{"formula": "chalcopyrite ZnSnSb2", "case": "biaxial ε∥ = -0.75%, (110) plane", "xc": "r²SCAN+SOC", "energy relative to the unstrained cell [meV/atom]": 1.033, "mean in-plane stress, positive in tension [GPa]": -0.720}
{"formula": "CrO", "sg": "P42/mmc", "xc": "DFT (PBEsol)", "remark": "not the ground state", "magnetic moment [μB/atom]": 1.54}
{"formula": "ordered BaZn1.5Cd0.5O3", "sg": "C2", "xc": "DFT (PBEsol)", "formation energy [eV/atom]": -1.79}
{"formula": "FrPtF6", "sg": "R-3m", "case": "biaxial ε∥ = +1%, (0001) plane", "xc": "r2SCAN meta-GGA", "remark": "doubtful: two programs disagree under PBEsol", "volume [Å³/atom]": 19.2}
{"formula": "ZnGa2", "sg": "Fm-3m", "xc": "r2SCAN meta-GGA", "remark": "doubtful", "density of states within about 0.2 eV of the Fermi level [states/eV per atom]": 0.322, "mean Fermi velocity [10⁵ m/s]": 13.38}
{"formula": "PtCuGa4", "sg": "P4/mmm", "xc": "DFT (PBEsol)", "resistivity times mean free path, ρλ (in the basal plane) [10⁻¹⁶ Ω m²]": 9.124, "resistivity times mean free path, ρλ (along c) [10⁻¹⁶ Ω m²]": 10.43, "Poisson's ratio (Hill average)": 0.393, "longitudinal speed of sound in a polycrystal [km/s]": 3.976, "transverse speed of sound in a polycrystal [km/s]": 1.673, "elastic Debye temperature [K]": 221.0}
{"formula": "Ba2TlTaO6", "sg": "Fm-3m", "case": "+1.6% axial strain in the [001] direction", "xc": "HSE06 hybrid DFT", "volume [Å³/atom]": 15.0}
{"formula": "WSi3C4", "sg": "Amm2", "case": "biaxial ε∥ = -3%, (001) plane", "xc": "r2SCAN meta-GGA", "volume [Å³/atom]": 10.7}
{"formula": "SnGe2Sb2Te6", "sg": "R3m", "case": "4 GPa", "xc": "rVV10", "theoretical band gap [eV]": 0.00}
{"formula": "PbGe7", "sg": "P-4m2", "xc": "HSE06 hybrid DFT", "lowest optical phonon at the zone centre (negative if imaginary) [cm⁻¹]": 41.76}
{"formula": "Ag2CdSnS2Se2", "sg": "C2", "xc": "HISS", "volume [Å³/atom]": 26.1}
{"formula": "Bi2TlO4F", "sg": "C2/m", "xc": "DFT (PBEsol)", "lattice constant a [Å]": 10.77, "lattice constant b [Å]": 3.475, "lattice constant c [Å]": 6.752, "density [g/cm³]": 10.13, "mean distance to the nearest neighbour [Å]": 2.315, "β of the conventional cell [°]": 113.8}
{"formula": "ordered In0.5Ga0.5P0.5Sb0.5", "sg": "Pmm2", "xc": "r2SCAN meta-GGA", "density [g/cm³]": 5.165, "mean distance to the nearest neighbour [Å]": 2.568, "lattice constant a [Å]": 4.226, "lattice constant b [Å]": 4.251, "lattice constant c [Å]": 12.07, "mean distance from the P site to its 4 nearest neighbours [Å]": 2.487}
{"formula": "Pt2ZnAl", "sg": "P4/mmm", "xc": "DFT-LDA", "density of states within about 0.4 eV of the Fermi level [states/eV per atom]": 0.251}
{"formula": "CaPd2PSi", "sg": "I4mm", "xc": "r2SCAN meta-GGA", "density [g/cm³]": 6.121, "mean distance to the nearest neighbour [Å]": 2.491, "lattice constant a [Å]": 4.136, "lattice constant c [Å]": 9.893, "mean distance from the Si site to its 5 nearest neighbours [Å]": 2.398}
{"formula": "MnFe2Al", "sg": "Fm-3m", "xc": "HSE06 hybrid DFT", "remark": "not the ground state", "magnetic moment [μB/atom]": 2.53, "lab value": "saturation moment per atom 0.3425 μB (2 K, spontaneous magnetization)"}